Simulation summary

Task: estimate the N12 result for La6IrRhO14 (C2/m) (remark: doubtful).
Answer: mean atomic volume 14.1 Å3/atom

Task: estimate the HSE06 hybrid DFT result for cobalt ditelluride (C2/m).
Answer: calculated E$_{g}$ 0.00 eV
As measured, CoTe2 (Pnnm) has a band gap of 0 eV (a metal, no gap).

Q: What does HSE06 hybrid DFT give for a neutral Ti vacancy (next to 4 C and 2 O) in Ti4C3O (Cmmm) (32-atom cell)?
A: The DOS within ~0.4 eV of E$_{F}$ is 0.203 states/eV per atom.

Task: estimate the DFT (PBEsol) result for K$_{2}$HSBr(010) (P2$_{1}$/m) (7.2 Å film).
Answer: EA 1.78 eV

Q: What does HISS give for HfPd$_{4}$Zn$_{5}$(110) (P4/mmm) (8.7 Å film) (remark: doubtful: it includes the strain energy of another functional's geometry)?
A: The surface energy σ is 1.42 J m-2.

Task: estimate the r2SCAN+D3(BJ)-ATM result for A15 Nb$_{3}$Si.
Answer: DOS within ~0.4 eV of E$_{F}$ 1.021 states/eV per atom

Task: estimate the r2SCAN meta-GGA result for Ta$_{7}$Nb(100) (I4/mmm) (7.0 Å film).
Answer: mean nearest-neighbor separation 2.793 Å, geometric slab thickness excluding atomic radii 4.627 Å and separation of the closest pair of atoms 2.776 Å

Q: What does r2SCAN meta-GGA give for a $\mathrm{Ni_{In}}$ center in Ti$_{3}$InS$_{6}$ (R$\bar{3}$) (1 in 4)?
A: The ΔE$_{sub}$ is 0.87 eV.

Q: What does r2SCAN meta-GGA give for CoNi$_{4}$Si$_{10}$ (C2/m)?
A: The DOS within ~0.4 eV of E$_{F}$ is 0.199 states/eV per atom.

Q: What does optB86b-vdW give for Ga substituting for B in AlB2 (P6/mmm) (1 in 48)?
A: The DOS within ~0.4 eV of E$_{F}$ is 0.127 states/eV per atom.

Task: estimate the PET-MAD-S 1.6 (machine-learned potential) result for K$_{3}$ScH$_{5}$F (P1).
Answer: shear modulus (VRH average) 9.08 GPa, VRH Young's modulus 23.81 GPa, highest zone-center phonon frequency of the computed cell 1409 cm⁻¹, ν$_{H}$ 0.311, isotropic aggregate V$_{P}$ 4.347 km s⁻¹ and transverse elastic wave velocity in the polycrystal 2.275 km s⁻¹

Q: What does r2SCAN meta-GGA give for the (010) surface of Co5PdNi6 (Cmmm) (15.7 Å film)?
A: The DOS within ~0.2 eV of E$_{F}$ is 0.878 states/eV per atom and the maximum spin magnetic moment on a single atom is 2.157 μ_B.

Task: estimate the AK13 result for a $\mathrm{Au_{Ti}}$ center in ramsdellite titanium dioxide (Pnma) (1 in 8).
Answer: net spin magnetization integrated over the cell 1 μ_B and maximum spin magnetic moment on a single atom 0.365 μ_B

Task: estimate the vdW-DF-C09 result for LiOsF6 (R-3) (remark: doubtful: it relaxed to a cell whose proportions differ from the given one's by over 8%).
Answer: magnetization M 0.38 μB per atom

Q: What does HISS give for a neutral C interstitial in Zr4FeGa (P4/mcc) (24-atom cell)?
A: The DOS within ~0.4 eV of E$_{F}$ is 0.747 states/eV per atom.

Task: estimate the MACE-MPA-0 (machine-learned potential) result for Au$_{5}$Sn$_{4}$(101) (I4/m) (11.3 Å film).
Answer: surface energy σ 0.34 J m-2

Task: estimate the HSE06 hybrid DFT result for a (101)-oriented surface of YMn2Ga4 (I4/mmm, #139) (4.0 Å film).
Answer: calculated E$_{g}$ 0.00 eV

Task: estimate the HSE06+D3 result for a sheet of InGaSSe (P3m1) (4 layers).
Answer: calculated E$_{g}$ 1.74 eV

Q: What does DFT (PBEsol) give for Ga substituting for Pd (11-fold site) in Pd2Ge (P31m) (1 in 18)?
A: The DOS within ~0.4 eV of E$_{F}$ is 0.215 states/eV per atom.

Q: What does WC give for the (110) surface of VCr2Mn (F-43m) (10.0 Å film) (remark: doubtful: the run may have ended in a false, metastable or unconverged electronic or spin state)?
A: The vacuum work function is 4.68 eV.

Q: What does r2SCAN+D4 give for a freestanding sheet of InGaS$_{2}$ (P6$_{3}$mc) (2 layers)?
A: The cleaving energy is 0.24 J m-2.

Q: What does DFT-LDA give for MnRu$_{2}$As(110) (Fm$\bar{3}$m) (4.2 Å film)?
A: The magnetization M is 0.74 μB per atom.

Task: estimate the vdW-DF2 result for Sc$_{3}$Rh$_{2}$PdGa$_{3}$(10$\bar{1}$0) (P$\bar{6}$2m) (18.6 Å film) (remark: doubtful).
Answer: DOS within ~0.2 eV of E$_{F}$ 0.702 states/eV per atom

Q: What does HSE06 hybrid DFT give for La$_{3}$Ti$_{2}$N$_{6}$(101) (I4/mmm) (11.6 Å film)?
A: The DOS within ~0.2 eV of E$_{F}$ is 0.272 states/eV per atom.